At the HSE06+D3 level, BiRhO3 (R-3) shows an E_f of -0.9 eV per atom.
According to optB86b-vdW, Al7Ge13Si4Te8 (P3m1) has an E_f of -0.1 eV per atom.
According to DFT (r2SCAN), CsNaSc2Ir10Ge4 (P4/mmm) has an E_f of -0.4 eV per atom.
According to DFT (r2SCAN), CrNb10VAsTe15 (Pm) has an E_f of -0.5 eV per atom.
At the hybrid DFT (HSE06) level, diantimony pentoxide (Sb2O5) (C222_1) shows an E_f of -1.2 eV per atom. Measurements on Sb2O5 (C2/c) find a formation enthalpy of -971.9 kJ/mol (298 K).
According to DFT (r2SCAN), La2GaAl3 (R-3m) has an E_f of -0.6 eV per atom.
According to DFT (r2SCAN), Ni11Ru11Al20Te2 (P-4m2) has an E_f of -0.7 eV per atom.
According to DFT (PBEsol), Sr3GeO5 (Pa-3) has an E_f of -2.6 eV per atom.
According to DFT (r2SCAN), NiCr7N8 (P4/mmm) has an E_f of -0.7 eV per atom.
At the DFT (PBEsol) level, CaB2O4 (Pbcn) shows an E_f of -2.8 eV per atom. In experiments on it, the formation enthalpy is -2022.1 kJ/mol (298 K).
According to DFT (r2SCAN), Ag2PbMgS4 (I-4) has an E_f of -0.5 eV per atom.
At the DFT (r2SCAN) level, Ga(SeH)Se (Cc) shows an E_f of -0.4 eV per atom.
At the DFT (r2SCAN) level, Y2RuPd (P4/mmm) shows an E_f of -0.7 eV per atom.
At the DFT (r2SCAN) level, Y2AgAlO5 (P-6m2) shows an E_f of -3.1 eV per atom.
At the DFT (r2SCAN) level, Rb3Ba5TiNb3O15(O2) (P1) shows an E_f of -2.9 eV per atom.
According to r²SCAN+rVV10, NaMo3Se3 (P6_3/mmc) has an E_f of -0.7 eV per atom.
At the hybrid DFT (HSE06) level, Pd7Se (Fm-3m) shows an E_f of 0.0 eV per atom.
At the HSE06+D3 level, Zn2TeSe (R3m) shows an E_f of -0.7 eV per atom.
At the DFT (r2SCAN) level, Re7MnB16 (Pmma) shows an E_f of -0.4 eV per atom.
At the DFT-LDA level, alpha-tin(II) tungstate shows an E_f of -2.2 eV per atom. As measured, SnWO4 (phase not stated) has a formation enthalpy of -1163 kJ/mol (298 K).
At the DFT (r2SCAN) level, Ti4NiCd4 (I4/mmm) shows an E_f of 0.0 eV per atom.
According to hybrid DFT (HSE06), Mg4InO4N (I4/m) has an E_f of -2.1 eV per atom.
At the DFT (r2SCAN) level, BaNiSnSe2S2 (P4/nbm) shows an E_f of -1.0 eV per atom.
According to DFT (r2SCAN), Zr2Co (I4/mcm) has an E_f of -0.2 eV per atom. Experimentally, it has a formation enthalpy of -79.3 kJ/mol (by direct synthesis calorimetry).
According to DFT (r2SCAN), Ni4PdPtIr2O16 (Cmm2) has an E_f of -0.8 eV per atom.
At the r²SCAN+rVV10 level, Ti13Se8S18 (P-3m1) shows an E_f of -1.5 eV per atom.
At the hybrid DFT (HSE06) level, Pb8Zr5Ti3O24 (Pm) shows an E_f of -2.5 eV per atom.
At the DFT (r2SCAN) level, Nb7Ir22Zn7 (Pmmm) shows an E_f of -0.5 eV per atom.
According to DFT (r2SCAN), AlNbO3 (P-6m2) has an E_f of -2.9 eV per atom.
According to r²SCAN+U, nickel tungsten oxide (NiWO4) (I4_1md) has an E_f of -1.9 eV per atom. As measured, NiWO4 (P2/c) has a formation enthalpy of -1127 kJ/mol.
According to hybrid DFT (HSE06), Mg2Ge3O8 (P4_332) has an E_f of -2.1 eV per atom.
At the DFT (r2SCAN) level, Sr2(SO4)2·H2O (P3_1) shows an E_f of -2.1 eV per atom.